Simulation summary

With DFT (PBEsol), we obtain for Al2 Ga1 Ir2 Pd1 Ta3 (#38) an electronic density of states near the Fermi level (within about 0.2 eV) of 0.479 states/eV per atom. With DFT (PBEsol), we obtain for Cu2 La1 Ni1 (#160) a ΔEf of -0.2 eV per atom. With DFT (PBEsol), we obtain for Pd1 Pt7 (#225) an electronic density of states near the Fermi level (within about 0.2 eV) of 1.822 states/eV per atom. With PET-OMat-S (machine-learned potential), we obtain for Ge2 Pb1 Si5 (#25) (pressure: 2 GPa) a mean atomic volume of 23 Å^3/atom. With OFR2, we obtain for Sb2 Te3 (#166) (+1.5% biaxial strain in (101̄0), no Poisson relaxation) an electronic density of states near the Fermi level (within about 0.2 eV) of 0.292 states/eV per atom. Calculations on Ir2 Rh2 Sc3 Zr1 (#99) with PET-OMAD-S (machine-learned potential) yield a C44 of 67.16 GPa and a VRH Poisson's ratio of 0.382. With DFT-LDA, we obtain for HfSSe (P2) a ΔEf of -1.1 eV per atom. Calculations on NaCl-type GaTe with MACE-MPA-0 (machine-learned potential) yield a B0 of 49 GPa. When GaTe (C2/m) is measured, the bulk modulus is 30 GPa (lattice constants under pressure). Calculations on Cu2 Ga1 Ni3 (#65) (uniaxial strain ∥ [001]: +3%) with MACE-MPA-0 (machine-learned potential) yield a strain energy of 2.701 meV/atom and a σ_uniaxial (tensile > 0) of 2.541 GPa. With SevenNet-0 (machine-learned potential), we obtain for VMn3Se6 (R-3) (+1.6% biaxial strain in the (0001) plane) a mean atomic volume of 21 Å^3/atom. Calculations on K1 O3 Ru1 (#14) with DFT (PBEsol) yield an a of 7.175 angstrom, a b lattice parameter of 5.467 angstrom, a lattice parameter c of 11.34 angstrom, a theoretical density of 3.184 g/cm³, a nearest-neighbor distance averaged over all atoms of 1.968 angstrom and a β (conventional cell) of 118.1 degrees. With HSE06 hybrid DFT, we obtain for Ge4 Ni1 V5 (#6) a mean atomic volume of 15 Å^3/atom.